Calculated properties

When trigonal SrCeO3 (No. 156) is calculated with PBE+D3, the theoretical lowest direct bandgap is 1.924 eV. When α-quartz SiO2 (P3121) is calculated with GGA-PBE, the theoretical lowest direct bandgap is 6.964 eV. Experimentally, SiO2 (P42/mnm) has an optical gap of 8.75 eV (single crystal, 290 K, optical absorption threshold). When 2H-MoTe2 is calculated with HSE06@PBE, the theoretical lowest direct bandgap is 1.407 eV. When it is measured, the smallest direct gap is 1.03 eV (room-temperature photoluminescence). We ran GGA-PBE on a sheet of rhombohedral WS2 (1-layer-thick film) and found that its theoretical lowest direct bandgap is 1.926 eV. In the lab, bulk WS2 (3R, R3m) shows a smallest direct gap of 2.06 eV (77 K, A exciton transition energy, exciton binding not added). We ran HSEsol on the (100) face of orthorhombic TiSiO4 (No. 65) (12.5 Å thick film) and found that its theoretical lowest direct bandgap is 2.738 eV. When the (11-20) face of rhombohedral HgZnSeTe (No. 160) (8.6 Å thick film) is calculated with PBE+D3, the theoretical lowest direct bandgap is 0.983 eV. We ran r²SCAN+rVV10 on the (100) surface of BaTe3 (P-421m) (15.8 Å film) and found that its theoretical lowest direct bandgap is 1.156 eV. We ran HSEsol on a sheet of Sb2S3 (R-3m) (3 layers) and found that its theoretical lowest direct bandgap is 0.696 eV. Measurements on bulk Sb2S3 (Pnma) find a smallest direct gap of 1.72 eV (single crystal, direct, optical absorption). When the (110) face of monoclinic AlTaO4 (No. 12) (3.6 Å thick film) is calculated with GGA-PBE, the theoretical lowest direct bandgap is 4.205 eV. When the (001) face of monoclinic Ga2Al2GeO8 (No. 12) (15.2 Å thick film) is calculated with WC, the theoretical lowest direct bandgap is 1.370 eV. When the (001) face of anatase HfO2 (7.8 Å thick film) is calculated with HSE06@PBE, the theoretical lowest direct bandgap is 5.655 eV. As measured, bulk HfO2 (phase not stated) has a smallest direct gap of 5.9 eV. When the (11-20) face of trigonal ordered In0.5Ga0.5N (No. 156) (10.1 Å thick film) is calculated with HSE06@PBE, the theoretical lowest direct bandgap is 1.664 eV. Experiment gives In0.5Ga0.5N (alloy, wurtzite, P63mc) a band gap of 1.75 eV (film, 295 K, optical absorption).